When cubic AlLaO3 (#221) is calculated with optB88-vdW, the atomic volume is 11 Å³/atom. Experiment gives AlLaO3 (Pm-3m) a volume of 11.11 Å³/atom (diffraction).